DFT results

hexagonal tungsten carbide; GGA-PBEsol (remark: without LO-TO splitting); ω_max(Γ): 627 1/cm
Sn3Al (space group P4/mmm); DFT-LDA (remark: doubtful: it relaxed to a cell whose proportions differ from the given one's by over 8%; without LO-TO splitting); ω_max(Γ): 194 1/cm
ordered AlAs0.25Sb0.75 (space group R3m), +2% (0001) biaxial strain; PET-OMat-S+D3(BJ) (machine-learned potential) (remark: without LO-TO splitting); ω_max(Γ): 355 1/cm
H2HfWO6 (space group R-3); PET-OMAD-S (machine-learned potential) (remark: without LO-TO splitting); ω_max(Γ): 1311 1/cm
Cs2NaCl3 (space group P-3m1); RPBE+D3 (remark: without LO-TO splitting); ω_max(Γ): 180 1/cm
ordered Sc0.75In0.25N (space group P4/mmm), uniaxial [100] strain of +2%; GGA-PBEsol (remark: without LO-TO splitting); ω_max(Γ): 619 1/cm
Sc2TiBiO6 (space group R3); SevenNet-0 (machine-learned potential) (remark: without LO-TO splitting); ω_max(Γ): 550 1/cm
A15 Ta3Si (space group Pm-3n); GGA-PBEsol (remark: without LO-TO splitting); ω_max(Γ): 264 1/cm
B1 lanthanum antimonide; revPBE (remark: without LO-TO splitting); ω_max(Γ): 119 1/cm
Ta2VTiSi4 (space group Pmm2); PET-OMAD-S (machine-learned potential) (remark: without LO-TO splitting); ω_max(Γ): 433 1/cm
rock-salt hafnium nitride (space group Fm-3m), +2.25% (001) biaxial strain; PBE+rVV10L (remark: without LO-TO splitting); ω_max(Γ): 514 1/cm
YInP2 (space group P4/mmm); DFT-LDA (remark: without LO-TO splitting); ω_max(Γ): 287 1/cm
BaNaAgSnSe4 (space group C2); r²SCAN+D3(BJ) (remark: without LO-TO splitting); ω_max(Γ): 239 1/cm
monoclinic indium monoselenide; SevenNet-0+D3(BJ) (machine-learned potential) (remark: without LO-TO splitting); ω_max(Γ): 219 1/cm [observed: InSe (gamma (layered), R3m): highest zone-centre phonon 227 cm⁻¹ (Raman)]
SnWS4 (space group P2/m); rev-vdW-DF2 (remark: without LO-TO splitting); ω_max(Γ): 357 1/cm
GaAlSbBi (space group Pmm2); GGA-PBE (remark: without LO-TO splitting); ω_max(Γ): 295 1/cm
ordered AlP0.5Sb0.5 (space group R3m), +1% (0001) biaxial strain; GGA-PBEsol (remark: without LO-TO splitting); ω_max(Γ): 411 1/cm
SnSi5 (space group P3m1); GFN1-xTB (tight binding) (remark: without LO-TO splitting); ω_max(Γ): 466 1/cm
Ag3In2CoO6 (space group C2/m); PET-OMAD-S (machine-learned potential) (remark: without LO-TO splitting); ω_max(Γ): 590 1/cm
hcp iron, [11-20] axis strained by +3%, remaining dimensions unchanged; GGA-PBE (remark: doubtful; without LO-TO splitting); ω_max(Γ): 312 1/cm
ordered Cd0.5Hg0.5S (space group P3m1), -1.2% (10-10) biaxial strain; GGA-PBE (remark: without LO-TO splitting); ω_max(Γ): 298 1/cm
Sr2TiGeO6 (space group Fm-3m), using the Sr2ZrGeO6 cell parameters; GGA-PBEsol (remark: without LO-TO splitting); ω_max(Γ): 705 1/cm
MoRu (space group P-6m2), -0.8% (0001) biaxial strain; PET-MAD-S 1.6 (machine-learned potential) (remark: without LO-TO splitting); ω_max(Γ): 148 1/cm
Hg5S2Se2Te (space group Imm2); Stillinger-Weber (force field) (remark: without LO-TO splitting); ω_max(Γ): 338 1/cm
Ag2AlBZrO6 (space group R3m), using the K2AlBZrO6 cell parameters; GGA-PBE (remark: without LO-TO splitting); ω_max(Γ): 1091 1/cm
L12 FePd3 (space group Pm-3m); GGA-PBE (remark: without LO-TO splitting); ω_max(Γ): 209 1/cm
MgCdIn4O8 (space group F-43m); SevenNet-l3i5 (machine-learned potential) (remark: without LO-TO splitting); ω_max(Γ): 586 1/cm
Ga2PN (space group P-4m2), at 2 GPa; GGA-PBE (remark: without LO-TO splitting); ω_max(Γ): 485 1/cm
PtO8ICl (space group R3); rVV10 (remark: without LO-TO splitting); ω_max(Γ): 1133 1/cm
ScCuS2 (space group P3m1), uniaxial [0001] strain of -2.4%; GGA-PBEsol (remark: without LO-TO splitting); ω_max(Γ): 379 1/cm
InAlAsSb (space group R3m); GGA-PBE (remark: without LO-TO splitting); ω_max(Γ): 333 1/cm
CoNiTe2 (space group P-3m1), at 20 GPa; GGA-PBE (remark: without LO-TO splitting); ω_max(Γ): 290 1/cm